DFT results

| Compound | Space group | Case | Theory | Remark | Result | experiment |
|---|---|---|---|---|---|---|
| SrGeTeO6 | P312 | - | HSE06 hybrid DFT | - | calculated least direct gap 5.33 eV | - |
| Lu2ScNi2 | R-3 | - | r2SCAN meta-GGA | - | density 8.66 g/cm³; energy above competing phases 10 meV/atom; cohesive energy 4.76 eV/atom; states at Fermi level 0.94 per eV per atom | - |
| orthorhombic Sc2Pt2Hg | #51 | spin polarization neglected | r2SCAN+rVV10 | - | calculated band gap 0.00 eV | - |
| tetragonal TiCoNi2 | #123 | - | r2SCAN meta-GGA | - | calculated band gap 0.00 eV | - |
| monoclinic Rh3Te4 | #12 | (101) surface plane | PET-MAD, on a structure that it relaxed and DFT didn't | - | adsorption energy of H by a learned potential, which relaxed the structure 0.11 eV; adsorption energy of CO by a learned potential, which relaxed the structure -1.33 eV; adsorption energy of H less that of CO by a learned potential, which relaxed the structure 1.44 eV | - |
| orthorhombic BaSi2P2ON6 | #31 | (100) surface plane | r2SCAN meta-GGA | - | surface energy 1.09 J/m² | - |
| pyrite-type NiS2 | - | - | DFT (PBE) | - | calculated band gap 0.00 eV | band gap 0.3 eV (vaesite, 300 K, approximate value) |
| PbBi2O6 | P-31m | - | r2SCAN+rVV10 | - | volume 15.8 Å³ per atom | - |
| ErPt2Si2 | I4/mmm | - | r2SCAN meta-GGA | - | volume 17.4 Å³ per atom | - |
| trigonal Co5Ni26Si12 | #150 | - | r2SCAN meta-GGA | - | formation energy -0.42 eV per atom | - |
| trigonal Na3PtAu11Pb3 | #156 | (0001) surface plane | r2SCAN meta-GGA | - | surface energy 0.57 J/m² | - |
| tetragonal NaYSi2N4 | #82 | - | a calculation of Ce³⁺'s light (PBEsol ΔSCF and a learned potential's force constants) | - | width of each of Ce³⁺'s two emission bands at 300 K 154 meV | - |
| 3R-WS2 | R3m | - | HSE06 hybrid DFT | - | calculated band gap 1.63 eV | optical gap 2.07 eV (3R) |
| Pd2Pt2In | C2/m | (112) surface | r2SCAN meta-GGA | - | adsorption energy of whole CH4 in r2SCAN -0.08 eV; energy of CH4's fragments side by side in r2SCAN 0.01 eV | - |
| Pd3ThTe4 | Pm-3n | (211) surface | r2SCAN+rVV10 | perhaps lowered by a distortion | surface energy 0.62 J/m² | - |
| triclinic AsClF4 | #1 | - | HSE06 hybrid DFT | - | calculated band gap 5.56 eV | - |
| BaSr3ZnF10 | I4mm | - | r2SCAN meta-GGA | - | calculated least direct gap 6.73 eV | - |
| GdCu5 | F-43m | - | r2SCAN meta-GGA | the magnetic order is undecided | largest atomic moment 7.06 μB; magnetisation 0.00 T; size of the spin polarisation at Fermi level 0.0 %; lead of parallel spins over the best other order -4 meV per magnetic atom | - |
| Y3ThP4 | Cmmm | (100) surface | r2SCAN meta-GGA | - | barrier to splitting adsorbed H2 in r2SCAN 1.34 eV; barrier to splitting gaseous H2 in r2SCAN 1.21 eV; energy of H2's fragments side by side in r2SCAN 1.01 eV; transition-state energy for splitting H2 in r2SCAN 1.21 eV; adsorption energy of whole H2 in r2SCAN -0.13 eV | - |
| orthorhombic CsLiO | #64 | (100) surface plane | DD-RSH-CAM, with the vacuum from r2SCAN+rVV10 | - | ionisation energy by DD-RSH-CAM at the most stable face 3.24 eV; electron affinity by DD-RSH-CAM -1.96 eV | - |
| hexagonal Ti5CuSn3 | #193 | (10-10) surface plane | RPBE | relaxed again to a volume 10% larger than its try's | adsorption energy of Cl by RPBE -2.22 eV; adsorption energy of OH by RPBE -1.84 eV; adsorption energy of Cl less that of OH by RPBE -0.38 eV | - |
| NaMgAs | P4/nmm | - | r2SCAN+rVV10 | - | formation energy -0.78 eV per atom | - |
| hexagonal LaPdSb | #186 | (20-23) surface plane | r2SCAN+rVV10 | - | surface energy 1.22 J/m² | - |
| triclinic Cu5Ga3S7 | #1 | - | r2SCAN meta-GGA | - | formation energy -0.56 eV per atom | - |
| monoclinic Ba2PtAg | #11 | (102) surface plane | r2SCAN meta-GGA | - | surface energy 0.44 J/m² | - |
| CN/Si(111) | - | - | DFT (PBEsol) | - | grafting energy 0.0920 eV per site | - |
| tetragonal LaZrGe | #139 | - | r2SCAN meta-GGA | - | net magnetic moment 0.55 μB per atom | - |
| HfO2: monoclinic HfO2 with 1 N and 1 Si added, and 1 O removed, in charge state +2, structure b8c189 | - | - | PBEsol | - | energy from the start 0.74 eV | - |
| cubic K2HfTeO6 | #225 | - | HSE06 hybrid DFT | - | calculated band gap 4.45 eV | - |
| tetragonal CsLiIr4Ge4 | #123 | (001) surface plane | DFT (PBE) | - | work function 1.08 eV | - |
| monoclinic BiGa2Al(BO3)4 | #5 | - | r2SCAN meta-GGA | - | net magnetic moment 0.00 μB per atom | - |
| zinc-blende BePo | #216 | - | HSE06 hybrid DFT | - | calculated least direct gap 2.52 eV | - |